DFT results

- MgTl2S4 (R-3m): rVV10 E_f -0.6 eV per atom
- CaWO₄ (calcium wolframate) (I4₁/a): r2SCAN+D3(BJ) E_f -2.9 eV per atom; vs experiment: formation enthalpy -387 kcal/mol (298 K)
- hexagonal niobium diboride: DFT-PBEsol E_f -0.8 eV per atom; vs experiment: formation enthalpy -247 kJ/mol, or -0.854 eV/atom (298 K, oxygen bomb calorimetry)
- PbMg₄SeTe₄ (I4/mmm): DFT-HSE06 E_f -0.9 eV per atom
- LiICl₂ (P6₃/mmc): PET-OMAD-S+D3(BJ) (machine-learned potential) E_f -1.2 eV per atom
- ordered Mg₀.₂Cd₀.₂Hg₀.₆S (R3m): DFT (LDA) (remark: doubtful: it includes the strain energy of another functional's geometry) E_f -0.6 eV per atom
- SiSbTe₃ (P2₁/m): r2SCAN+rVV10 E_f 0.0 eV per atom
- TiFeO₃ (Amm2): BLYP (remark: doubtful: it includes the strain energy of another functional's geometry) E_f -2.4 eV per atom; vs experiment: TiFeO3 (ilmenite, R-3): formation enthalpy -1233.3 kJ/mol (298 K)
- Mg₂PbGeSb₄ (I-4): DFT-PBEsol E_f 0.0 eV per atom
- MgCu2GeTe4 (I-42m): optPBE-vdW E_f -0.3 eV per atom
- La₂GaTe (P4/mmm): PET-OMat-S (machine-learned potential) E_f -1.0 eV per atom
- ordered ZrS₁.₂₅Se₀.₇₅ (Pm): OFR2 (remark: doubtful: it includes the strain energy of another functional's geometry) E_f -1.6 eV per atom
- SrMg₄ (I4/m): SevenNet-l3i5 (machine-learned potential) E_f 0.0 eV per atom
- Ti₅In₃ (Cmmm): DFT-PBEsol E_f -0.2 eV per atom
- Sr₂Zn₃Al₅ (P-4m2): DFT-r2SCAN E_f -0.3 eV per atom
- CaCu₂In (Pmma): DFT (LDA) (remark: doubtful: it includes the strain energy of another functional's geometry) E_f -0.3 eV per atom
- In₃Ga₂AlAs₆ (C222): PET-OMAD-S (machine-learned potential) E_f -0.3 eV per atom
- ordered HfTe₀.₅Se₁.₅ (Cm): HSE06+D3(BJ) (remark: doubtful: it includes the strain energy of another functional's geometry) E_f -1.4 eV per atom
- Hf2WTiSi4 (Pmm2): DFT-r2SCAN E_f -0.3 eV per atom
- Mg₂TiO₄ (dimagnesium titanate) (C2/m): DFT-PBEsol E_f -2.8 eV per atom; vs experiment: Mg2TiO4 (Fd-3m): formation enthalpy -2164 kJ/mol (298 K)
- In₂GaAsPSb (Cm): DFT-PBEsol E_f -0.2 eV per atom
- InAl5P4As2 (P3m1): PBEsol+D3(BJ) (remark: doubtful: it includes the strain energy of another functional's geometry) E_f -0.4 eV per atom
- Sr₂PtSe (R-3m): PET-OMat-S+D3(BJ) (machine-learned potential) E_f -1.3 eV per atom
- MoSi (P2₁3): DFT-HSE06 (remark: doubtful: it includes the strain energy of another functional's geometry) E_f -0.4 eV per atom